At the r2SCAN level, tetragonal IrPt3Sc2Si4 [P-4m2] shows a permittivity at 633 nm (ε1) of 5.4 and a permittivity at 633 nm (ε2) of 16.
At the r2SCAN level, monoclinic LaO6PtSr2 [P21/c] shows a volume of 14.8 Å³/atom.
According to r²SCAN+U, CoAm2(SO4)2(TeO3)2 [P-1] has an electrons per atom (filled shells, Te 5s) of 1.3, a band centre from the valence band top (filled shells, Te 5s) of -9.37 eV, an electrons per atom (filled shells, Te 5p) of 1.9, a band centre from the valence band top (filled shells, Te 5p) of -5.38 eV, an electrons per atom (filled shells, S 3p) of 1.2 and a band centre from the valence band top (filled shells, S 3p) of -8.05 eV.
At the r2SCAN level, the 193Ir Mössbauer spectrum of La2MnIr4P3 [P-4m2] shows a mean isomer shift against Ir metal of -0.06 mm/s.
At the r2SCAN level, LaMnSbO [P4/nmm] shows an electrons per atom (filled shells, Sb 5s) of 1.7, a band centre from the valence band top (filled shells, Sb 5s) of -9.41 eV, an electrons per atom (filled shells, Sb 5p) of 4.2, a band centre from the valence band top (filled shells, Sb 5p) of -2.41 eV, an electrons per atom (filled shells, O 2p) of 4.7 and a band centre from the valence band top (filled shells, O 2p) of -4.04 eV.
According to r2SCAN, HfCo6Si4 [P-6m2] has a log moment slope with log volume of 6.02 and a hydrostatic bulk modulus of 215 GPa.
At the r2SCAN level, monoclinic BiC4Ti8 [C2/m] shows a wavelength (dip in reflectance) of 520 nm and a reflectance (dip in reflectance) of 41 %.
At the r²SCAN+rVV10 level, monoclinic CuPbRbS2 [P2/c] shows a mean electron mass of 0.41 m_e.
At the r²SCAN+rVV10 level, PtTe2 [R-3m] shows a plasma frequency of 2.69 eV, a rms Fermi velocity of 5.64 ×10⁵ m/s, a resistivity times mean free path of 39.1 ×10⁻¹⁶ Ω m², a lowest plasma frequency of 2.64 eV, a highest plasma frequency of 2.72 eV and a resistivity times mean free path along best axis of 37.8 ×10⁻¹⁶ Ω m². Experimentally, PtTe2 (P-3m1) has a plasma energy of 3.43 eV (in the basal plane, at 10 K, from infrared reflectivity, on a single crystal).
At the r2SCAN level, monoclinic AuB5Rh8 [C2/m] shows a states at the Fermi level of 0.45 per eV per atom.
According to r2SCAN, tetragonal Cu4MgSn3Sr2 [P-4m2] has a reflectance (450 nm) of 46 %, a reflectance (550 nm) of 52 %, a reflectance (633 nm) of 57 % and a reflectance (650 nm) of 58 %.
At the r2SCAN level, Sc10In3Te3 [P-62m] shows a field gradient Vzz (In) of 9.58 ×10²¹ V/m², a field gradient's asymmetry (In) of 0.34, a quadrupole coupling size (In) of 179 MHz, a highest NQR line (In) of 29.5 MHz, a field gradient Vzz (Te) of 3.79 ×10²¹ V/m² and a field gradient's asymmetry (Te) of 0.48.